CdAu₂GeO₄ in No. 164 | PBE+D3 | density of electronic states g(E) within roughly 0.2 eV on either side of the Fermi level 0.548 states/eV per atom
MnNi3O4 in P2/m, +1% biaxial strain in the (001) plane | SevenNet-l3i5 (machine-learned potential) | energy difference ΔE with respect to the unstrained lattice 1.912 meV atom⁻¹ | average in-plane stress (tensile positive) 3.053 GPa
fcc Sn | PBEsol+SOC | volume 26.5 Å³/atom [experimental value: Sn (I41/amd): volume 27.06 Å³/atom (298 K, diffraction)]
ZnHgSe₂ in No. 156 | Stillinger-Weber (force field) | wavenumber of the lowest-lying optical phonon at the Brillouin zone centre (negative if imaginary) 56.37 1/cm